{"formula": "Sr₆PdCd₂", "sg": "P-62m", "xc": "r2SCAN, from the optical spectrum", "Drude plasma energy ħω_p [eV]": 2.52}
{"formula": "BaSrPt", "sg": "Pnma", "xc": "r2SCAN, from the optical spectrum", "Drude plasma energy ħω_p [eV]": 1.72}
{"formula": "HgTaS₂", "sg": "Pbcm", "case": "wavelength: 835, thickness: 10", "xc": "r2SCAN, from the optical spectrum", "Drude plasma energy ħω_p [eV]": 3.35}
{"formula": "ZrNb₂Os", "sg": "P4₂/mmc", "case": "wavelength: 633, thickness: 10", "xc": "r2SCAN, from the optical spectrum", "Drude plasma energy ħω_p [eV]": 4.41}
{"formula": "yttrium monoiodide", "sg": "R-3m", "xc": "r2SCAN+rVV10, from the optical spectrum", "Drude plasma energy ħω_p [eV]": 1.41}
{"formula": "Sr₃CaTl₂N₂", "sg": "Amm2", "xc": "r2SCAN, from the optical spectrum", "Drude plasma energy ħω_p [eV]": 2.65}
{"formula": "BaTaTe3", "sg": "P63/mmc", "xc": "r2SCAN+rVV10, from the optical spectrum", "Drude plasma energy ħω_p [eV]": 2.11}
{"formula": "YCCl", "sg": "C2/m", "xc": "r2SCAN+rVV10, from the optical spectrum", "Drude plasma energy ħω_p [eV]": 2.62}
{"formula": "Pd5Cd4Si", "sg": "P4/mmm", "xc": "r2SCAN, from the optical spectrum", "Drude plasma energy ħω_p [eV]": 5.82}
{"formula": "BaPd₂InSn", "sg": "P4/nmm", "xc": "r2SCAN, from the optical spectrum", "Drude plasma energy ħω_p [eV]": 4.35}
{"formula": "KSrCu₂P₂", "sg": "P-3m1", "xc": "r2SCAN+rVV10, from the optical spectrum", "Drude plasma energy ħω_p [eV]": 3.70}
{"formula": "In₃TaF₆", "sg": "P-1", "case": "wavelength: 633, thickness: 10", "xc": "r2SCAN, from the optical spectrum", "Drude plasma energy ħω_p [eV]": 2.51}
{"formula": "Ba₂CaNb₃O₉", "sg": "P-3m1", "xc": "r2SCAN, from the optical spectrum", "Drude plasma energy ħω_p [eV]": 4.45}
{"formula": "LiSrBi₂Br", "sg": "P4/nmm", "xc": "r2SCAN+rVV10, from the optical spectrum", "Drude plasma energy ħω_p [eV]": 6.28}
{"formula": "AcSbTe₃Se", "sg": "P4/nmm", "xc": "r2SCAN+rVV10, from the optical spectrum", "Drude plasma energy ħω_p [eV]": 7.05}
{"formula": "InPb₂Te", "sg": "R-3m", "case": "wavelength: 532, thickness: 10", "xc": "PBE, from the optical spectrum", "Drude plasma energy ħω_p [eV]": 6.75}
{"formula": "Sc₄Se₄S", "sg": "C2/m", "xc": "r2SCAN, from the optical spectrum", "Drude plasma energy ħω_p [eV]": 3.22}
{"formula": "TiW3P4", "sg": "Pm", "xc": "r2SCAN, from the optical spectrum", "Drude plasma energy ħω_p [eV]": 3.06}
{"formula": "Ni₆SiTe₂", "sg": "I4mm", "xc": "r2SCAN, from the optical spectrum", "Drude plasma energy ħω_p [eV]": 3.73}
{"formula": "TaBeB", "sg": "P-6m2", "case": "wavelength: 633, thickness: 10", "xc": "PBEsol, from the optical spectrum", "Drude plasma energy ħω_p [eV]": 1.88}
{"formula": "Lu₂NiPd", "sg": "P4/mmm", "case": "wavelength: 633, thickness: 10", "xc": "r2SCAN, from the optical spectrum", "Drude plasma energy ħω_p [eV]": 6.39}
{"formula": "PtZnAs", "sg": "F-43m", "xc": "r2SCAN, from the optical spectrum", "Drude plasma energy ħω_p [eV]": 6.25}
{"formula": "PdPb₂", "sg": "Fm-3m", "case": "wavelength: 633, thickness: 10", "xc": "PBEsol, from the optical spectrum", "Drude plasma energy ħω_p [eV]": 7.18}
{"formula": "LuCd₂", "sg": "P6/mmm", "case": "wavelength: 550, thickness: 10", "xc": "r2SCAN+rVV10, from the optical spectrum", "Drude plasma energy ħω_p [eV]": 6.11}
{"formula": "LiZn₂", "sg": "Cmcm", "xc": "r2SCAN, from the optical spectrum", "Drude plasma energy ħω_p [eV]": 7.71}
{"formula": "KRh₂As₂", "sg": "I4/mmm", "xc": "r2SCAN, from the optical spectrum", "Drude plasma energy ħω_p [eV]": 3.39}
{"formula": "Na₃Li₂Bi₄", "sg": "I4/mmm", "case": "wavelength: 633, thickness: 10", "xc": "PBE, from the optical spectrum", "Drude plasma energy ħω_p [eV]": 6.39}
{"formula": "BaZnAsP", "sg": "P4/nmm", "xc": "r2SCAN+rVV10, from the optical spectrum", "Drude plasma energy ħω_p [eV]": 4.71}
{"formula": "PdPtTe4", "sg": "P2/m", "xc": "r2SCAN+rVV10, from the optical spectrum", "Drude plasma energy ħω_p [eV]": 4.42}
{"formula": "Ca₂PtIn", "sg": "Fm-3m", "xc": "r2SCAN, from the optical spectrum", "Drude plasma energy ħω_p [eV]": 6.90}
{"formula": "dicalcium nitride", "sg": "P-3m1", "experiment": "Ca2N (R-3m): plasma energy = 2.78 eV (Drude-Lorentz fit to reflectivity)", "xc": "r2SCAN, from the optical spectrum", "Drude plasma energy ħω_p [eV]": 2.87}
{"formula": "cubic zirconium monophosphide", "xc": "r2SCAN, from the optical spectrum", "Drude plasma energy ħω_p [eV]": 6.69}